With LAK, we obtain for CaGeO3 perovskite in Pnma a volume per atom of 10.6 Å^3/atom. Experiment gives it a volume of 10.32 Å³/atom (diffraction).
Calculations on zinc dibromide in I4$_1$/acd with MACE-MPA-0 (a learned potential that was trained on PBE), at its own relaxed structure and not DFT's yield a volume per atom of 36.2 Å^3/atom. As measured, ZnBr2 (I41/acd) has a volume of 29.42 Å³/atom (diffraction).
With DFT (PBEsol), we obtain for alpha-trizinc diphosphide in P4$_2$/nmc a volume per atom of 17.9 Å^3/atom. Experiment gives it a volume of 18.59 Å³/atom (diffraction).
Calculations on chromium(III) bromide in R$\bar{3}$ with r2SCAN-L yield a volume per atom of 28.6 Å^3/atom. In experiments on it, the volume is 25.74 Å³/atom (diffraction).
Calculations on ScRh3 in Pm-3m with BEEF-vdW yield a volume per atom of 15.3 Å^3/atom. Experimentally, ScRh3 (Pm-3m) has a volume of 14.83 Å³/atom (diffraction).
Calculations on Heusler Ru2TiSn in Fm-3m with PET-MAD (a learned potential that was trained on r2SCAN), at its own relaxed structure and not DFT's yield a volume per atom of 15.3 Å^3/atom.
Calculations on Ba2ZnV2O8 in P21/c with HSE06+D3 yield a volume per atom of 14.7 Å^3/atom. Experiment gives Ba2ZnV2O8 (P21/c) a volume of 15.12 Å³/atom (diffraction).
With revPBE+D3, we obtain for tetragonal potassium dioxide in I4/mmm a volume per atom of 17.8 Å^3/atom. Experimentally, KO2 (I4/mmm) has a volume of 18.16 Å³/atom (diffraction).
Calculations on sulvanite copper niobium sulfide in P$\bar{4}$3m with rev-vdW-DF2 yield a volume per atom of 20.4 Å^3/atom. As measured, Cu3NbS4 (P-43m) has a volume of 20.80 Å³/atom (294 K, diffraction).
Calculations on C15 ZrZn2 in Fd-3m with r2SCAN+rVV10 yield a volume per atom of 16.4 Å^3/atom. Measurements on it find a volume of 16.86 Å³/atom (diffraction).
Calculations on zircon-type ZrSiO$_4$ with PBE+D3 yield a volume per atom of 11.0 Å^3/atom. Experiment gives it a volume of 10.94 Å³/atom (diffraction).
Calculations on γ-titanium monoaluminide with r2SCAN+D3 yield a volume per atom of 15.8 Å^3/atom.